Computed values

Pb1 Pr2 Se4 (I-42d, No. 122) / r²SCAN+rVV10 / static dielectric constant: 41.9
HfAs$_{2}$ (hafnium diarsenide) (#62) / DFT-r2SCAN / width of the hyperbolic range of photon energy: 0.00 eV / chroma C*: 1 / lightness L*: 76 / redness a*: -1 / yellowness b*: 0.0 / least plasma energy over polarisations: 1.22 eV
Sc$_{2}$Mo (#129) / DFT-r2SCAN / root-mean-square Fermi velocity: 2.88 10⁵ m/s / plasma frequency along a: 3.09 eV / plasma frequency along b: 3.09 eV / plasma frequency along c: 1.90 eV
Ta$_{4}$BeAl (#124) / DFT-r2SCAN / volume: 15.9 Å³ per atom
NiO2 (R-3m), double counting: following, bands: r2scan, kelvin: 600, wavelength: 633 / r²SCAN+DMFT at 600 K with no U on the anions / gap of the paramagnet in DMFT's optics: 1.4 eV / reflectance at 633 nm by DMFT: 44 % / absorption coefficient at 633 nm by DMFT: 27.9 per μm / photon energy at which an insulator's absorption reaches 5 per μm by DMFT: 1.6 eV / solar absorptance of a 200 nm film by DMFT: 60 %
ilmenite-type CuVO3 (R-3) / r²SCAN+U+rVV10 / density: 5.42 g/cm³ / energy above competing phases: 4 meV/atom
ordered Mg$_{0.5}$Zn$_{0.5}$S (#33), temperature: 300 / DFT-r2SCAN / lattice thermal conductivity in its best direction at 300 K by the Boltzmann equation in r2SCAN: 13.69 W/(m K) / mean lattice thermal conductivity with one isotope of each element at 300 K by the Boltzmann equation in r2SCAN: 13.01 W/(m K) / share of the heat-carrying phonons' scattering that is by four-phonon collisions at 300 K by the Boltzmann equation in r2SCAN: 8.0 % / free path beyond which half of the heat is carried at 300 K by the Boltzmann equation in r2SCAN: 183.2 nm / lattice thermal conductivity along a at 300 K by the Boltzmann equation in r2SCAN: 11.75 W/(m K) / lattice thermal conductivity along b at 300 K by the Boltzmann equation in r2SCAN: 12.34 W/(m K)
Zr6FeBi2 (P-62m) / DFT-r2SCAN / magnetic moment: 0.00 μB per atom
chalcopyrite silver aluminum sulfide (#122) / r²SCAN's bands fitted to HSE06's (with spin-orbit coupling) / band gap of the bands used, in HSE06 with spin-orbit coupling: 3.15 eV
stannite Cu$_{2}$ZnSiTe$_{4}$ / perturbation theory (r²SCAN) / electronic permittivity, as AMSET was given it: 11.1
In$_{3}$S$_{4}$ (#12) / DFT-r2SCAN / volume: 22.8 Å³ per atom; vs experiment: In3S4 (Fd-3m): volume = 22.02 Å³/atom (diffraction)
Mn6AlGe (C2/m) / DFT-r2SCAN / magnetic moment: 0.00 μB per atom
KCdAs (P4/nmm), (001) surface / r²SCAN+rVV10 / surface energy: 0.24 J/m²
hexagonal yttrium oxide (#164), temperature: 300 / Boltzmann equation in r²SCAN / mean lattice thermal conductivity in r2SCAN at 300 K: 5.78 W/(m K) / lattice thermal conductivity in its worst direction at 300 K by the Boltzmann equation in r2SCAN: 5.70 W/(m K) / ratio of the best direction's lattice thermal conductivity to the worst's at 300 K by the Boltzmann equation in r2SCAN: 1.02 / mean width of the phonons, as a share of their frequency, at 300 K by the Boltzmann equation in r2SCAN: 3.41 % / share of the lattice thermal conductivity that is tunnelling between modes at 300 K by the Boltzmann equation in r2SCAN: 5.94 %; vs experiment: Y2O3 (Ia-3): thermal conductivity = 12.8 W/(m K) (295 K)
Zr2CoAl8 (P4/mmm) / DFT-r2SCAN / density: 4.22 g/cm³ / energy above competing phases: 3 meV/atom / cohesive energy: 4.58 eV/atom / states at Fermi level: 0.27 per eV per atom
Pt2 Sn1 Tb1 (P6$_{3}$/mmc, No. 194) / DFT-r2SCAN / density: 13.72 g/cm³ / energy above competing phases: -25 meV/atom / states at Fermi level: 0.45 per eV per atom
Li$_{2}$BaSnTe$_{4}$ (#121) / DFT (LDA) / theoretical band gap: 0.29 eV
MnInAlS$_{4}$ (#82) / r²SCAN+rVV10 / density: 3.39 g/cm³ / energy above competing phases: 42 meV/atom / cohesive energy: 4.20 eV/atom
Cs$_{2}$P$_{3}$ (#69) / HSEsol / static dielectric constant: 7.7
Nb2B (I4/mcm) / DFT-r2SCAN / root-mean-square Fermi velocity: 4.43 10⁵ m/s / plasma frequency along a: 4.10 eV / plasma frequency along b: 4.10 eV / plasma frequency along c: 5.27 eV
InGeTe$_{3}$ (#162) / r²SCAN+rVV10 / volume: 31.9 Å³ per atom
huanzalaite (magnesium tungstate) / r²SCANh / volume: 10.8 Å³ per atom; vs experiment: volume = 11.00 Å³/atom (diffraction)
Zn3WN4 (Pmn21) / Meep, on r²SCAN with the gap of HSE06 / wire-grid extinction ratio at 365 nm: 0.7 dB / wire-grid transmittance at 365 nm: 96 %
Y$_{3}$Ni$_{3}$Sb$_{4}$ (#220) / DFT-PBEsol / formation energy: -0.86 eV per atom
scheelite-type SrMoO4 (I41/a) / DFT-r2SCAN / volume: 14.6 Å³ per atom; vs experiment: volume = 14.55 Å³/atom (diffraction)
orthorhombic antiperovskite Ca$_{3}$GeO (#62), (010)-oriented surface / DFT-r2SCAN (remark: may be polar) / surface energy: 1.12 J/m²
Y$_{2}$BiO$_{2}$ (#139) / r²SCAN+rVV10 / contrast of the reflectance between polarisations at 633 nm: 64 points / mean ε2 of the transitions between bands from 800 to 2500 nm: 1.4 / mean absorption of a small sphere in water from 700 to 1350 nm: 2.74 μm² per μm³ / mean absorption of a small sphere in water from 400 to 700 nm: 27.5 μm² per μm³
rocksaline MgMoN$_{2}$ / PBEsol, with the gap widened to HSE06's / electronic permittivity with the gap widened to HSE06's: 10.6 / static permittivity with the gap widened to HSE06's: 14.7
MnTiO$_{4}$ (#14) / r²SCAN+U / volume: 9.9 Å³ per atom
YNiBC (#129) / DFT-r2SCAN / theoretical band gap: 0.00 eV; vs experiment: band gap = 0 eV (a metal, no gap)
CaZr2Pd9 (P4/mmm) / DFT-r2SCAN / density: 9.98 g/cm³ / energy above competing phases: -9 meV/atom / cohesive energy: 4.96 eV/atom / states at Fermi level: 0.26 per eV per atom
Ba$_{3}$Ti$_{2}$O$_{7}$ (#42) / DFT-r2SCAN / density: 5.96 g/cm³ / energy above competing phases: 5 meV/atom / cohesive energy: 6.28 eV/atom